Crystal & Symmetry & Case & measured & Functional & Bulk modulus [GPa] \\
\hline
TaWMoAl & F-43m & - & - & r²SCAN & 223 \\
rock-salt KH & - & - & bulk modulus 15.6 GPa (powder, high-pressure X-ray diffraction) & PBE & 14 \\
KF & Fm-3m & - & bulk modulus 31.6 GPa (rock salt, 295 K, adiabatic, from single-crystal constants, ultrasonic pulse) & PBEsol & 34 \\
KInSe2 & I4/mcm & - & - & PET-OMAD-S (machine-learned potential) & 22 \\
IrPt3 & Pm-3m & - & - & PET-OMAD-S (machine-learned potential) & 295 \\
GaAl2BN4 & I-42m & -0.8% biaxial strain in the (100) plane & - & PBEsol & 238 \\
2H-SnS2 & - & +0.8% biaxial strain in the (0001) plane & unstrained SnS2 (P-3m1): bulk modulus 27.9 GPa & PBE+D3(BJ) & 35 \\
ordered Hf0.5Ti0.5C & I41/amd & - & - & r²SCAN & 249 \\
β-Mg2Si & - & - & bulk modulus 55 GPa & LDA & 59 \\
NaP3 & R-3m & - & - & PBEsol & 13 \\
LiTiO2 & I41/amd & - & - & PBEsol & 186 \\
LuTiN2 & P4/mmm & - & - & PBEsol & 229 \\
ZnAl2Se4 & I-4 & on the lattice of CdAl2Se4 & ZnAl2Se4 (defect chalcopyrite, I-4): bulk modulus 43.7 GPa (second-order Birch-Murnaghan fit, high-pressure X-ray diffraction) & PET-OMAD-S (machine-learned potential) & 31 \\
antiperovskite Ti3InC & Pm-3m & - & - & PET-OMAD-S (machine-learned potential) & 147 \\
alpha-Sc & - & - & bulk modulus 56.7 GPa (298 K) & PBEsol & 57 \\
SiC & Imm2 & - & SiC (phase not stated): bulk modulus 221 GPa & PBEsol & 191 \\
AlTaCN & P3m1 & - & - & PET-MAD-S 1.6 (machine-learned potential) & 203 \\
CaC2 & I4/mmm & - & bulk modulus 62 GPa (CaC2-I, tetragonal, powder, in situ high-pressure XRD) & MACE-MPA-0 (machine-learned potential) & 65 \\
AlIrAgCu & P3m1 & - & - & PBEsol & 171 \\
TiMo2Al & P4/mmm & - & - & PBEsol & 169 \\
ZrCoAs & F-43m & - & - & PET-OMat-S (machine-learned potential) & 133 \\
Hf2NbCN2 & I4mm & - & - & PBEsol & 290 \\
half-Heusler ScNiBi & F-43m & - & - & PBEsol & 101 \\
rock-salt TaC & Fm-3m & - & bulk modulus 330 GPa & PET-OMAD-S (machine-learned potential) & 307 \\
cubic BAs & F-43m & at 10 GPa & BAs (zinc blende, F-43m) at ambient pressure: bulk modulus 148 GPa & PBEsol & 180 \\
Ga2SbP & P-4m2 & - & - & PET-OMAD-S (machine-learned potential) & 61 \\
ordered MgTe0.5Se0.5 & Cm & - & - & PBEsol & 41 \\
ordered NaInSe0.5S1.5 & Cm & - & - & PBEsol & 48 \\
TaWGe & P3m1 & - & - & r²SCAN & 180 \\
YGaN2 & P-4m2 & - & - & PBEsol & 137 \\
K4H3F & Pm-3m & - & - & PBEsol & 19 \\
AlGa3Sb4 & P-43m & - & - & PBEsol & 53 \\